Calculated properties

Compound	Space group	System	Method	Remark	Result	observed
ordered Si0.5Ge0.25Sn0.25	R3m	(11-20) facet, 10.3 Å film, hydrogen-capped	hybrid DFT (HSE06)	-	calculated VBM–CBM gap 1.6 eV	-
LiBiCl2Br2	Cmmm	-	PBE+D3(BJ)	-	static dielectric constant 19	-
ordered TiSi0.5Ge0.5	C2/m	(100) facet, 4.3 Å film	DFT (LDA)	doubtful: it includes the strain energy of another functional's geometry	surface energy 1.2 J/m^2	-
CdHgBeZnS4	Cm	-	DFT (r2SCAN)	-	atomic volume 21 Å³/atom	-
Ru2Pt	R32	neutral Ru vacancy (next to 4 Pt and 8 Ru), 24-atom cell	DFT (r2SCAN)	-	electronic density of states near the Fermi level (within about 0.4 eV) 1.107 states/eV per atom	-
orthorhombic PtSi	Pnma	-	DFT-PBE	doubtful: it includes the strain energy of another functional's geometry	formation energy per atom -0.7 eV/atom	formation enthalpy -120 kJ/mol (298.15 K)
CoNi2Si6	Immm	Al at the Si position (next to 2 Co and 2 Ni), 1 in 24	DFT-PBEsol	-	lattice constant a 3.785 Å; cell parameter along the b axis 5.349 Å; c 11.36 Å; average bond length at the dopant site (4 nearest neighbors) 2.383 Å; lattice volume change on a per-atom basis 0.434 %	-
C40 TaSi2	-	(0001) facet, 6.6 Å film	revPBE	doubtful: it includes the strain energy of another functional's geometry	surface energy 2.2 J/m^2	-
TaSnSe4	P-3m1	In at the Ta position, 1 in 4	rev-vdW-DF2	-	substitution energy E_sub 0.8 eV	-
MnFe5	C2/m	-	MEAM (force field)	-	atomic volume 12 Å³/atom	-
MoCoSi	F-43m	-	DFT-PBE	-	formation energy per atom -0.2 eV/atom	-
ordered HfSe1.25S0.75	-	nanosheet	hybrid DFT (HSE06)	-	calculated VBM–CBM gap 1.2 eV	-
ordered Sn0.5Ge0.5	Imm2	-	DFT (r2SCAN)	-	lattice constant a 4.333 Å; cell parameter along the b axis 4.340 Å; c 30.68 Å	-
filled skutterudite LaOs4As12	-	Zn at the As position, 1 in 24	DFT (r2SCAN)	-	electronic density of states near the Fermi level (within about 0.4 eV) 0.255 states/eV per atom	-
ordered AlP0.5As0.5	P3m1	(11-20) facet, 6.0 Å film	DFT-PBEsol	-	E_vac − E_CBM 4.5 eV	-
MgZnSSe	R3m	(11-20) surface, 8.1 Å film	WC	-	calculated smallest valence-to-conduction band gap at the same k-point 2.477 eV	-
diamond cubic Si	Fd-3m	neutral Si vacancy, 32-atom cell	DFT-PBEsol	-	average outward displacement of the defect's nearest neighbors -0.169 Å; max. displacement of host atoms 0.169 Å	-
ordered CdS0.5Te0.5	R3m	(11-20) facet, 8.9 Å film	rSCAN	-	E_vac − E_CBM 4.2 eV	-
1T-TiSe2	P-3m1	neutral F interstitial, 27-atom cell, from the pure elements	DFT (LDA)	doubtful: it includes the strain energy of another functional's geometry	E_f -1.8 eV	-
4H-SnS2	P63mc	nanosheet, 5 layers	r2SCAN+rVV10	doubtful	ionisation energy 6.9 eV	SnS2 (P-3m1): ionisation energy 6.44 eV (single crystal, 300 K, slight surface contamination, possible band bending, XPS)
GaAlNP	Pm	Ge at the N position (next to 3 Al and 1 Ga), 1 in 8	r2SCAN+D3(BJ)	-	electronic density of states near the Fermi level (within about 0.4 eV) 0.123 states/eV per atom	-
ordered TaAs0.5P0.5	Imm2	(010) facet, 5.1 Å film	DFT-PBE	-	WF 4.5 eV	-
CdMnSe2	Cm	-	hybrid DFT (HSE06)	-	calculated largest energy gap near the Fermi level 2.084 eV; calculated HOMO-LUMO gap 2.084 eV; highest spin moment of any atom 4.398 Bohr magnetons	-
AlInSc2O6	R3	-	PW91	-	directional harmonic mean hole mass ⟨1/mh*⟩⁻¹ 1.820 m_e; mixing energy relative to InScO3 and AlScO3 in the R32 structure -7.591 meV per atom	-
Suzuki-type Li6MgCl8	Fm-3m	neutral Cl vacancy (6-fold site), 30-atom cell, from the pure elements	DFT-PBE	doubtful: it includes the strain energy of another functional's geometry	E_f 4.5 eV	-
RhIrO4	Cmmm	(010) facet, 9.7 Å film	PW91	-	electronic density of states near the Fermi level (within about 0.2 eV) 0.719 states/eV per atom	-
Sb2Te3	R-3m	nanosheet, 3 layers	r2SCAN+D4	-	ionisation energy 4.6 eV	-
scheelite LaNbO4	-	(001) facet, 5.9 Å film	DFT-PBE	-	ionisation energy 6.8 eV	-
MoNbS2Se2	P3m1	neutral S vacancy (next to 3 Mo), 24-atom cell, from the pure elements	PET-OMat-S (machine-learned potential)	doubtful: it includes the strain energy of another functional's geometry	E_f 3.1 eV	-
ZnBi2Se4	R-3m	-	PET-MAD-S 1.6+D3(BJ) (machine-learned potential)	-	atomic volume 25 Å³/atom	-
orthorhombic RuB2	-	Ni at the Ru position, 1 in 8	WC	doubtful: it includes the strain energy of another functional's geometry	substitution energy E_sub 1.4 eV	-
ordered In0.5Ga0.5As	Pmn21	(100) facet, 12.4 Å film	DFT-PBEsol	-	surface energy 0.5 J/m^2	-